Computed values

Calculations on NbSTe (No. 160) with PBE+D3(BJ) yield a lattice constant a of 3.463 Å, a lattice constant c of 18.80 Å, a theoretical density of 6.446 g cm⁻³, a mean NN distance of 2.572 Å and an average interlayer spacing of 6.265 Å. Calculations on HfZrTi2O8 (No. 119) with GGA-PBEsol yield a lattice constant a of 6.764 Å and a lattice constant c of 6.341 Å. With GGA-PBE, we obtain for a substitutional Ge impurity at the In site in ordered In0.5Ga0.5N (No. 166) (on 1 of 7 sublattice sites) a lattice constant a of 3.186 Å, a lattice constant c of 15.58 Å, an avg. dopant–NN distance (6 neighbors) of 2.111 Å and a relative change in mean atomic volume of 0.405 %. With r2SCAN meta-GGA, we obtain for a substitutional Te impurity at the P site in ordered In0.75Ga0.25P (No. 215) (6.25% Te doping) a lattice constant a of 5.850 Å, an avg. dopant–NN distance (4 neighbors) of 2.825 Å and a relative change in mean atomic volume of 3.081 %. Calculations on a substitutional As impurity at the Ge site (site 3 of 6) in ordered Si0.5Ge0.5 (No. 156) (on 1 of 18 sublattice sites) with DFT-LDA yield a lattice constant a of 3.887 Å, a lattice constant c of 19.21 Å, an avg. dopant–NN distance (4 neighbors) of 2.417 Å and a relative change in mean atomic volume of 0.189 %. With GGA-PBE, we obtain for a substitutional Cu impurity at the Ni site in FeIr2Ni4Ge (No. 47) (ε_biaxial = -0.5%, strain plane (100) in the ordered-cell basis, Cu doping level 6.25%) a lattice constant a of 3.743 Å, a b of 5.112 Å, a lattice constant c of 5.165 Å, an avg. dopant–NN distance (12 neighbors) of 2.614 Å and a relative change in mean atomic volume of 0.157 %. With r2SCAN meta-GGA, we obtain for CdZn3S3Se (No. 160) a lattice constant a of 7.903 Å and a lattice constant c of 9.631 Å. Calculations on a substitutional Ir impurity at the Co site (next to 4 Co, 4 Mn and 4 Ni) in MnFeCo3Ni3 (No. 99) (8.33% Ir doping) with GGA-PBEsol yield a lattice constant a of 3.498 Å, a lattice constant c of 6.990 Å, an avg. dopant–NN distance (12 neighbors) of 2.514 Å and a relative change in mean atomic volume of 1.346 %. Calculations on InGa2Al2As5 (No. 44) with DFT-LDA yield a lattice constant a of 4.037 Å, a b of 4.041 Å and a lattice constant c of 28.52 Å. Experimentally, AgCl (Fm-3m) has a = 5.549 Å (chlorargyrite, rock salt, 299 K, X-ray diffraction). Calculations on rock-salt AgCl with DFT-LDA yield a lattice constant a of 5.354 Å. Experimentally, FePt2Ni (ferronickelplatinum, P4/mmm) has a density of 15.39 g/cm³. Calculations on FePt2Ni (C2/m) with GGA-PBE yield a lattice constant a of 5.466 Å, a b of 5.466 Å, a lattice constant c of 3.681 Å, a theoretical density of 15.24 g cm⁻³, a mean NN distance of 2.668 Å and an average bond length from Ni to its 12 closest atoms of 2.690 Å. With PBE+D3(BJ), we obtain for a substitutional Zr impurity at the Nb site in NbWS3Se (No. 156) (on 1 of 4 sublattice sites) a lattice constant a of 3.273 Å, a lattice constant c of 12.25 Å, an avg. dopant–NN distance (6 neighbors) of 2.574 Å and a relative change in mean atomic volume of 1.798 %. With GGA-PBEsol, we obtain for N substituting for O (site 1 of 2) in InGaAl2O6 (R3) (8.33% N) a lattice constant a of 5.067 Å, a lattice constant c of 13.44 Å, an avg. dopant–NN distance (4 neighbors) of 2.018 Å and a relative change in mean atomic volume of 1.060 %. Calculations on WSiC2 (No. 156) with GGA-PBEsol yield a lattice constant a of 3.093 Å and a lattice constant c of 11.09 Å. With GGA-PBEsol, we obtain for Sn substituting for Ti (next to 2 C and 1 N) in Ti4CN (Cmmm) (1 in 16) a lattice constant a of 6.944 Å, a b of 7.152 Å, a lattice constant c of 3.058 Å, an avg. dopant–NN distance (3 neighbors) of 2.321 Å and a relative change in mean atomic volume of 1.741 %. With DFT-LDA, we obtain for ordered Sn0.5Ge0.5O2 (No. 65) a lattice constant a of 6.395 Å, a b of 6.503 Å, a lattice constant c of 3.042 Å, a theoretical density of 6.703 g cm⁻³, a mean NN distance of 1.913 Å and an average bond length from Ge to its 6 closest atoms of 1.909 Å. Calculations on a substitutional Si impurity at the Ga site in In5Ga2AlSb8 (No. 38) (on 1 of 4 sublattice sites) with r2SCAN meta-GGA yield a lattice constant a of 4.554 Å, a b of 18.10 Å, a lattice constant c of 12.78 Å, an avg. dopant–NN distance (4 neighbors) of 2.661 Å and a relative change in mean atomic volume of 0.375 %. Calculations on a substitutional B impurity at the Si site in ordered Si0.25Ge0.75O2 (No. 5) (on 1 of 4 sublattice sites) with GGA-PBEsol yield a lattice constant a of 6.988 Å, a b of 6.995 Å, a lattice constant c of 7.019 Å, an avg. dopant–NN distance (4 neighbors) of 1.465 Å and a relative change in mean atomic volume of -2.983 %. With PBE+D3(BJ), we obtain for Ga2TeS (P-6m2) a lattice constant a of 3.849 Å, a lattice constant c of 16.00 Å, a theoretical density of 4.838 g cm⁻³, a mean NN distance of 2.472 Å and an average bond length from S to its 3 closest atoms of 2.421 Å. When CsW2O6 (Fd-3m) is measured, a = 10.321 Å (single crystal, 250 K, synchrotron single-crystal X-ray diffraction). With GGA-PBEsol, we obtain for CsW2O6 (No. 227) a lattice constant a of 10.35 Å, a theoretical density of 7.154 g cm⁻³, a mean NN distance of 2.079 Å and an average bond length from Cs to its 6 closest atoms of 3.261 Å. Calculations on a substitutional Fe impurity at the Cu site (site 2 of 2) in CdCuO2 (No. 156) (12.5% Fe doping) with GGA-PBEsol yield a lattice constant a of 3.348 Å, a lattice constant c of 11.18 Å, an avg. dopant–NN distance (4 neighbors) of 1.896 Å and a relative change in mean atomic volume of 0.744 %. With GGA-PBE, we obtain for MnCoNi6 (No. 123) a lattice constant a of 3.545 Å and a lattice constant c of 7.115 Å. Calculations on Al6P2AsSb3 (No. 25) with r2SCAN meta-GGA yield a lattice constant a of 4.146 Å, a b of 4.146 Å and a lattice constant c of 17.54 Å. With r2SCAN meta-GGA, we obtain for Ta2NbN3 (No. 143) a lattice constant a of 5.210 Å and a lattice constant c of 5.815 Å. Calculations on W4Se5Te3 (Pm) with rVV10 yield a lattice constant a of 5.940 Å, a b of 3.442 Å and a lattice constant c of 13.73 Å. Calculations on a substitutional In impurity at the Si site in La3Si2 (No. 127) (on 1 of 12 sublattice sites) with r2SCAN meta-GGA yield a lattice constant a of 7.976 Å, a lattice constant c of 4.512 Å, an average nearest-neighbor distance at the doped site of 2.654 Å and a relative change in mean atomic volume of 1.654 %. With GGA-PBE, we obtain for a substitutional Nb impurity at the Ta site in TaV4Cr (No. 216) (on 1 of 4 sublattice sites) a lattice constant a of 6.992 Å, an avg. dopant–NN distance (16 neighbors) of 2.935 Å and a relative change in mean atomic volume of 0.114 %. With GGA-PBEsol, we obtain for InGa2Al3P6 (No. 8) a lattice constant a of 12.95 Å, a b of 3.905 Å and a lattice constant c of 11.06 Å. Calculations on In4Ga2Se5S (No. 8) with PBE+D3(BJ) yield a lattice constant a of 16.50 Å, a b of 3.903 Å, a lattice constant c of 12.14 Å, a theoretical density of 5.259 g cm⁻³, a mean NN distance of 2.551 Å and a cell angle beta (conventional cell) of 124.1 degrees. With GGA-PBE, we obtain for a substitutional In impurity at the Ga site in spinel CdGa2O4 (on 1 of 8 sublattice sites) a lattice constant a of 8.823 Å, an avg. dopant–NN distance (6 neighbors) of 2.193 Å and a relative change in mean atomic volume of 2.398 %. Calculations on HfZr2Ti3N6 (No. 8) with r2SCAN meta-GGA yield a lattice constant a of 13.64 Å, a b of 3.120 Å, a lattice constant c of 6.239 Å and a cell angle beta (conventional cell) of 103.4 degrees. Calculations on CoZnOS (No. 156) with GGA-PBEsol yield a lattice constant a of 3.437 Å, a lattice constant c of 5.683 Å, a theoretical density of 4.923 g cm⁻³, a mean NN distance of 2.039 Å and a shortest nearest-neighbor distance of 1.947 Å.